CHGNet 0.3.0 (machine-learned potential) run on Ta2O5 (Cmmm) finished: V/N = 14.1 Å³/atom [experiment: Ta2O5 (Pmmm): volume 12.73 Å³/atom (diffraction)]
HISS run on LaPtIn3 (I4mm) finished: V/N = 24.7 Å³/atom
SevenNet-0 (machine-learned potential) run on Cu5Si (Cmmm) finished: V/N = 11.9 Å³/atom
DFT-HSE06 run on ordered GeS0.2Se0.2Te0.6 (Cm), +1% equibiaxial strain in (001) finished: V/N = 25.8 Å³/atom
DFT-PBEsol run on TaVWRu (P4mm), uniaxial strain ∥ [110]: -4.5% finished: V/N = 14.7 Å³/atom
PET-OMat-S (machine-learned potential) run on NbW (Cmme) finished: V/N = 17.1 Å³/atom
PET-OMat-S (machine-learned potential) run on Hf2RuPd (P4/mmm) finished: V/N = 17.7 Å³/atom
PET-OMAD-S (machine-learned potential) run on HfWTiN3 (P-3m1) finished: V/N = 10.2 Å³/atom
DFT (LDA) run on IrB (Cmcm) finished: V/N = 10.1 Å³/atom
DFT-PBEsol run on ordered Ga0.2Al0.8As0.8P0.2 (I-4m2) finished: V/N = 22.4 Å³/atom
DFT-r2SCAN run on Zr5TaSi4 (P4/m) finished: V/N = 18.2 Å³/atom
r2SCAN+rVV10 run on ZrSeTe (P-3m1) finished: V/N = 28.1 Å³/atom
DFT-PBEsol run on Hf3SiC (Cmcm) finished: V/N = 16.1 Å³/atom
DFT-HSE06 run on V5Au (Cmmm) finished: V/N = 13.7 Å³/atom
DFT-PBEsol run on Ba3Ga2O6 (I4/mmm) finished: V/N = 15.2 Å³/atom
DFT (LDA) run on CsI (P6_3/mmc) finished: V/N = 51.5 Å³/atom [experiment: CsI (Pm-3m): volume 47.62 Å³/atom (diffraction)]
DFT-HSE06 run on KAgTe (P6_3/mmc) finished: V/N = 32.6 Å³/atom
DFT (LDA) run on cubic Laves phase YbCo2, +2% equibiaxial strain in (001) (remark: doubtful) finished: V/N = 13.1 Å³/atom [experiment: unstrained YbCo2 (Fd-3m): volume 15.04 Å³/atom (diffraction)]
DFT (LDA) run on CsGaPH (P3m1) finished: V/N = 21.6 Å³/atom
DFT-HSE06 run on ilmenite CdSnO3 (R-3) finished: V/N = 13.1 Å³/atom
DFT-PBEsol run on TiMnAu4 (Cmmm) (remark: doubtful: it relaxed to a cell whose proportions differ from the given one's by over 8%) finished: V/N = 16.3 Å³/atom
GAM run on BaPdSe (Cmcm) finished: V/N = 28.0 Å³/atom
PET-OMat-S (machine-learned potential) run on CuGa7 (Fm-3m) finished: V/N = 17.5 Å³/atom
DFT-HSE06 run on ScMnNiRh (Pmmm) finished: V/N = 15.0 Å³/atom